The (0001) surface of NaSnF3 (sodium tin trifluoride) (space group R-3) was studied in HSE06, with the vacuum from r2SCAN+rVV10, where its ionization potential from the HSE06 hybrid functional equals 5.73 eV and its HSE06 electron affinity equals 2.12 eV. Within r2SCAN+D4, LaSBr (lanthanum sulfobromide) (space group P2_1/c) is found to have a ΔEf of -2.46 eV atom⁻¹. Within DFT-PBE, the H–Si(NH)–Si–F dimer structure subjected to +0.5% applied strain is found to have a sum of the strain and steric energies of 1.24 eV per dimer and an ionization energy of 5.04 eV. Pa3ThAs (space group I4/mmm) was studied in DFT-r2SCAN, where its D_calc equals 13.37 g cm⁻³, its formation energy with respect to competing phases equals 178 meV atom⁻¹, its E_coh per atom equals 6.05 eV atom⁻¹ and its D(EF) equals 1.64 per eV per atom. Within DFT-PBE, the (211) surface of Rh2B (space group I4/mcm) is found to have a vacuum work function of 5.19 eV. CuAlO2 (dopant: Na, doping density: 10^20.7/cm³, growth: 1100 °C at anion share 1 and Cu share 0.5) was studied in VASP (PBEsol with hybrid band edges), where its dopant chemical potential relative to saturation equals 0.445 eV. Within DFT-HSE06, MgBa2B6O12 (space group R-3) is found to have a calculated energy gap of 7.32 eV. Measurements on it find an optical gap of 6.97 eV (single crystal, UV transmission cut-off). AlInZnSe4 (space group I-4) was studied in r2SCAN+rVV10, where its D_calc equals 4.92 g cm⁻³, its formation energy with respect to competing phases equals 1 meV atom⁻¹ and its E_coh per atom equals 3.55 eV atom⁻¹. Within our DFT code (PBEsol), HfO2: the (−111) surface of monoclinic HfO2 with 3 F and 3 H added, structure 646a58 is found to have an E − E_initial of -1.01 eV. CsBaScGe2O7 (space group P21/m) was studied in DFT-r2SCAN, where its cell volume per atom equals 15.5 A^3/atom. Within r2SCAN+U, BiCo3O6 (space group P1) is found to have a ΔEf of -1.12 eV atom⁻¹. AlPtCa (space group Pnma) was studied in DFT-r2SCAN, where its calculated energy gap equals 0.00 eV.